Simulation summary

* rubidium tetrafluoroaluminate (space group P4/mbm): r2SCAN V/N 14 Å^3/atom; vs experiment: volume 13.74 Å³/atom (diffraction)
* KMoF₄ (space group P2₁/c): r2SCAN+U current spin polarization along the optimal direction 0.0 %, maximal altermagnetic spin-splitting energy 0.00 eV, avg. altermagnetic splitting ΔE_avg 0.000 eV, altermagnetic (AM) stabilisation energy ΔE = min(E_non-AM) − min(EAM) -1.4 meV per magnetic atom
* NbReO₄Cl₄ (space group C2): r2SCAN+rVV10 E_compound − E_competing phases 19 meV per atom, atomization energy per atom 4.85 eV/atom
* Ba₂NiMn₂O₅ (space group I4̄m2): r2SCAN maximum magnetic moment on an individual atom 3.63 μ_B, net magnetization 0.00 T, absolute value of the spin polarization at EF 0.0 %, E(lowest non-FM order) − E(FM) -30 meV per magnetic atom
* KMnFe4O8 (space group C2/m): r2SCAN+U calculated VBM–CBM gap 1.4 eV
* CaMnO4H3 (space group P-1): r2SCAN+U+rVV10 theoretical density 3.23 g/cm3, E_compound − E_competing phases 61 meV per atom
* cubic sodium selenoantimonate (space group I4̄3m): r2SCAN calculated VBM–CBM gap 1.4 eV
* GeICl₂ (space group C2/m): HSE06 calculated Eg (direct) 3.29 eV